First-principles data

When lanthanum scandate [P3m1] is calculated with r²SCAN+rVV10, the volume is 14 Å^3/atom. Experiment gives LaScO3 (Pnma) a volume of 13.31 Å³/atom (diffraction).
When SnGePb₄ [P3m1] is calculated with LAK, the volume is 41 Å^3/atom.
When alpha-titanium monoxide is calculated with PBE, the volume is 11 Å^3/atom. Measurements on it find a volume of 10.80 Å³/atom (diffraction).
We ran MACE-MPA-0 (machine-learned potential) on ZrAl₄C₄ [P3̄m1] (pressure: 4 GPa) and found that its volume is 12 Å^3/atom.
When BiTaI [P3m1] is calculated with PBE+D3(BJ), the volume is 27 Å^3/atom.
We ran PBE on BTO [Pm] and found that its volume is 13 Å^3/atom. In experiments on BaTiO3 (R3m), the volume is 12.83 Å³/atom (diffraction).
We ran LDA on SnCd₂GeAs₄ [C2] and found that its volume is 26 Å^3/atom.
When Co₂Pb₃Si₄O₁₄ [C2] is calculated with PBE+U, the volume is 13 Å^3/atom.
We ran AM05 on NbTaLi₂O₆ [R3] and found that its volume is 11 Å^3/atom.
When NbNa₂PO₆ [R32] is calculated with PBEsol, the volume is 14 Å^3/atom.
We ran PBEsol on Sn₃Mn₆ScSi₃ [P6̄m2] (biaxially strained by -1.2% in the (0001) plane) and found that its volume is 15 Å^3/atom.
When Ba₃SSe₂ [P6̄m2] is calculated with PBE, the volume is 36 Å^3/atom.